1. MgBe2SeS2 [Cc, monoclinic], uniaxial strain ε = -2.4% along [001]: PBE0-1/3+SOC volume per atom 17.4 Å3/atom
2. Cs2MgH4 [I4/mmm, tetragonal], under biaxial strain of +2.4% in the (100) plane: MACE-MPA-0 (machine-learned potential) E_strain 2.924 meV per atom, average in-plane stress (σxx + σyy)/2 (tensile > 0) 0.954 GPa
3. Hf4ZnInN2 [P-6m2, hexagonal]: HSE theoretical band gap Eg 0.00 eV
4. In3P2Sb [Cm]: r²SCAN+SOC (remark: doubtful: the gap is so narrow that the bands may be crossed or inverted) theoretical min. direct gap 0.038 eV
5. ordered W0.5Mo0.5O3 [R3m, rhombohedral], at 6 gigapascals: revPBE0 volume per atom 13.6 Å3/atom
6. CaCuTeF [P4/nmm, tetragonal]: DFT-LDA hole effective mass mh* harmonically averaged over directions 0.440 mₑ
7. RbGeSbBr6 [P312, trigonal]: DD-PBE0 theoretical min. direct gap 4.238 eV
8. PdSnSb [F-43m, cubic]: HSE DOS within ~0.2 eV of EF 0.485 states/eV per atom, mean Fermi speed 8.861 10⁵ m/s
9. CdHgZn4S6 [P3m1, trigonal]: HSE volume per atom 21.8 Å3/atom
10. PbGeSTe [Cm, monoclinic]: TASK hole effective mass mh* harmonically averaged over directions 0.148 mₑ
11. NbS2F2 [P-1]: rVV10 polycrystalline shear modulus in the Voigt-Reuss-Hill approximation 22.23 GPa, Hill Young's modulus EH 56.66 GPa, Poisson's ratio (Hill) 0.275
12. Li2O [Fm-3m]: MS-PBEl volume per atom 8.1 Å3/atom [expt.: volume 8.22 Å³/atom (diffraction)]
13. KF [Fm-3m], +1.6% biaxial strain in the (111) plane, other dimensions held: SCAN theoretical min. direct gap 6.705 eV [expt.: unstrained KF (Fm-3m): band gap 10.9 eV]
14. YRu2P2 [I4/mmm]: r²SCAN volume per atom 15.6 Å3/atom
15. AlB3PNAs2 [Cm, monoclinic]: HSE bulk modulus K 149 GPa
16. YO2 [C2/m, monoclinic]: r²SCAN (remark: without LO-TO splitting) top zone-centre optical mode 898 cm⁻¹
17. GeTe2 [P-3m1]: MACE-MPA-0 (machine-learned potential) volume per atom 27.8 Å3/atom
18. SP2O6F2 [P-3, trigonal]: SevenNet-l3i5+D3(BJ) (machine-learned potential) single-crystal elastic constant C11 59.88 GPa, single-crystal elastic constant C12 62.35 GPa, single-crystal elastic constant C13 14.12 GPa, single-crystal elastic constant C33 35.27 GPa, single-crystal elastic constant C44 4.65 GPa
19. H2SO4 (sulfuric acid) [C2/c, monoclinic], at 3 gigapascals: DFT-LDA volume per atom 8.8 Å3/atom [expt.: H2SO4 (C2/c) at ambient pressure: volume 11.15 Å³/atom (diffraction)]
20. CsKWO2F4 [Cm], +3% biaxial strain in the (001) plane: r²SCAN (remark: without LO-TO splitting) top zone-centre optical mode 886 cm⁻¹
21. Ag2CoSn [P6_3/mmc, hexagonal]: HSE theoretical band gap Eg 0.00 eV
22. MgZr3N [Pmmm, orthorhombic], uniaxial strain ε = -2.4% along [100]: MN15-L DOS within ~0.2 eV of EF 0.607 states/eV per atom
23. TeO2 [C2]: DD-PBE0 theoretical min. direct gap 4.341 eV [expt.: TeO2 (alpha-TeO2 (paratellurite), P41212): smallest direct gap 3.79 eV (powder, diffuse reflectance spectroscopy)]
24. VAg2 [P6/mmm, hexagonal]: v2-sregTM (remark: not the ground state; doubtful) DOS within ~0.2 eV of EF 0.655 states/eV per atom, mean Fermi speed 2.663 10⁵ m/s